Ga2SeTe2 (Imm2) was studied in DFT-r2SCAN, where its static dielectric constant equals 11.4.
Si4CGe3 (Amm2) was studied in DFT (LDA), where its density of states within about 0.2 eV of the Fermi level equals 0.091 states/eV per atom.
Within DFT-HSE06, Sr2Pb4Te5S (C2/m) is found to have a calculated band gap of 1.69 eV.
Within DFT-PBEsol, MoPt2Cu (P4/mmm) is found to have a density of states within about 0.2 eV of the Fermi level of 0.518 states/eV per atom, a mean Fermi velocity of 5.410 10⁵ m/s, a shear modulus (Hill average) of 122.5 GPa, a Young's modulus (Hill average) of 316.9 GPa, an elastic constant C11 of 466.3 GPa and an elastic constant C12 of 117.5 GPa.
Within DFT-HSE06, HgCd2Sn2Te5 (Imm2) is found to have a volume of 29.5 Å³/atom.
GaBr (C2/m) (on the lattice of GaCl) was studied in rVV10, where its lowest optical phonon at the zone centre (negative if imaginary) equals 12.31 cm⁻¹.
Mn2OSe (I-42d) was studied in DFT-PBEsol (remark: not the ground state), where its volume equals 17.6 Å³/atom.
Within PET-OMAD-S (machine-learned potential), Cd5SSe2Te2 (R3m) (remark: without LO-TO splitting) is found to have a highest zone-center phonon of 198 cm-1.
InNbS4 (P2/c) was studied in r2SCAN+D3(BJ)-ATM, where its hole mass (harmonic mean over directions) equals 0.540 m_e and its highest zone-centre vibration of the computed cell equals 405.0 cm⁻¹.
trigonal AgC2N3 (P3121) (+2.25% shear strain between [0001] and [11-20]) was studied in DFT-PBEsol, where its energy relative to the unstrained cell equals 0.049 meV/atom and its shear stress equals 0.031 GPa.
Within DFT-PBEsol, Hf3Mn2In (Cmmm) (on the lattice of Hf3Ti2In) is found to have a lowest optical phonon at the zone centre (negative if imaginary) of 75.59 cm⁻¹.
Within GFN1-xTB (tight binding), alpha-Sn (Fd-3m) (+1% biaxial strain in the (110) plane, other dimensions held) is found to have an energy relative to the unstrained cell of 2.898 meV/atom and a mean in-plane stress, positive in tension of 1.293 GPa.
In the lab, unstrained Pd3Sn (Pm-3m) shows a volume of 15.71 Å³/atom (diffraction). L12 Pd3Sn (Pm-3m) (-1.5% biaxial strain in the (111) plane) was studied in SG4, where its volume equals 15.4 Å³/atom.
Within DFT-r2SCAN, Pd4Au (C2/m) (remark: without LO-TO splitting) is found to have a highest zone-center phonon of 211 cm-1.
Within DFT-PBEsol, Cs3H2F (Immm) (-0.75% biaxial strain in the (001) plane) is found to have a volume of 28.5 Å³/atom.
Within DFT-PBEsol, HfNb2C2 (R-3m) is found to have a volume of 13.2 Å³/atom.
Within revTPSS, ScAlNb2O8 (P2) (remark: doubtful: it includes the strain energy of another functional's geometry) is found to have an energy of mixing from ScNbO4 and AlNbO4 in the P2/c structure of 20.92 meV/atom.
La2Ni (I4/mcm) was studied in DFT (LDA), where its volume equals 24.3 Å³/atom.
Within DFT-r2SCAN, Ru2GaAl (P4/mmm) is found to have a density of 9.272 g/cm³, a mean distance to the nearest neighbour of 2.590 Å, a lattice constant a of 2.992 Å, a lattice constant c of 5.977 Å and a mean distance from the Ru site to its 8 nearest neighbours of 2.590 Å.
TiTaAl2 (Cmmm) was studied in PET-OMAD-S (machine-learned potential) (remark: without LO-TO splitting), where its highest zone-center phonon equals 332 cm-1.
Within BEEF-vdW, NbSn3S8 (P-3m1) is found to have a formation energy of -0.54 eV/atom.
Cu2AgSn2 (P-3m1) was studied in AM05 (remark: doubtful), where its density of states within about 0.2 eV of the Fermi level equals 0.380 states/eV per atom.
Sr4ZnO5 (I4/mmm) was studied in r2SCAN0+SOC, where its calculated band gap equals 4.69 eV.
Hg2SnGeP4 (I-4) was studied in AM05, where its calculated band gap equals 0.00 eV.
CaCd2Zn2Te5 (R3m) (-0.75% uniaxial strain along [0001]) was studied in r2SCAN+rVV10, where its volume equals 33.3 Å³/atom.
Within DFT-PBEsol, Cu5Si (P-62m) (-2% uniaxial strain along [11-20]) is found to have a density of states within about 0.2 eV of the Fermi level of 0.304 states/eV per atom, an energy relative to the unstrained cell of 2.074 meV/atom and a uniaxial stress, positive in tension of -2.362 GPa.
Within rVV10, P2SSe2 (C2/m) is found to have a formation energy of -0.03 eV/atom.
Within DFT-r2SCAN, CuCo5 (P-62m) is found to have a density of states within about 0.2 eV of the Fermi level of 0.650 states/eV per atom, a spin polarisation near the Fermi level of -60.53 % and a largest spin moment on one atom of 1.851 μB.
Within SCAN, MgLaCuZn (F-43m) is found to have a formation energy of -0.27 eV/atom.
β-MoSi2 (+1.2% biaxial strain in the (10-10) plane) was studied in PET-OMat-S+D3(BJ) (machine-learned potential), where its lowest optical phonon at the zone centre (negative if imaginary) equals 183.6 cm⁻¹.
Within DFT-HSE06, YAl2Ga2 (I4/mmm) is found to have a density of states within about 0.2 eV of the Fermi level of 0.539 states/eV per atom.
Co2C (Pnnm) (+1.2% uniaxial strain along [100]) was studied in DFT-PBEsol, where its density of states within about 0.2 eV of the Fermi level equals 0.964 states/eV per atom, its energy relative to the unstrained cell equals 0.895 meV/atom and its uniaxial stress, positive in tension equals 2.670 GPa.